Computed values

VNb3 (Cmcm) by DFT-r2SCAN => atomic volume 16.9 A^3/atom
InZr6Hf (Amm2), uniaxial strain ε = -1.6% along [001] by HSE12s => D(E) averaged from about 0.4 eV below to about 0.4 eV above E_F 0.992 states/eV per atom
AlB2N2Sb (P3m1) by DFT-r2SCAN => reflectance at 589 nm 14.08 %, n at 589 nm 1.729, optical constant k at λ = 589 nm 0.776, n at 193 nm 2.870, optical constant k at λ = 193 nm 1.396
TiAg2MgSe4 (I-4) by DFT-HSE06 => θ_D from the mean sound velocity 177.2 K
NiHfSi3 (P2/m) by DFT-PBEsol => ΔE_f -0.62 eV/atom
V2CaO6 (C2/m), uniaxial strain ε = -1% along [010] by DFT-PBEsol => atomic volume 14.6 A^3/atom
Hg2Pb4Se5Te (P-3m1) by DFT-HSE06 (remark: without LO-TO splitting) => highest phonon wavenumber at q = 0 (without LO–TO splitting) 152 cm^-1
BiIn (P4/mmm), 1 GPa by DFT-PBEsol => atomic volume 28.1 A^3/atom [lab value: BiIn (P4/nmm) at ambient pressure: volume = 29.88 Å³/atom (diffraction)]
hexagonal Gd2O3, (11-20) in-plane biaxial strain of -1.6% by DFT-r2SCAN => electron effective mass 0.75 m_e
Ba3GeAlSn2 (Imm2), uniaxial strain ε = -4.5% along [100] by HISS => calculated energy band gap 0.00 eV
NpO2F2 (R-3m), uniaxially strained by +3% along [11-20], zero transverse strain by rVV10 => lowest optical phonon frequency at Γ (imaginary shown as negative) 91.97 cm^-1
In2BiLaO6 (Pmn21) by MACE-MPA-0 (machine-learned potential) => atomic volume 14.3 A^3/atom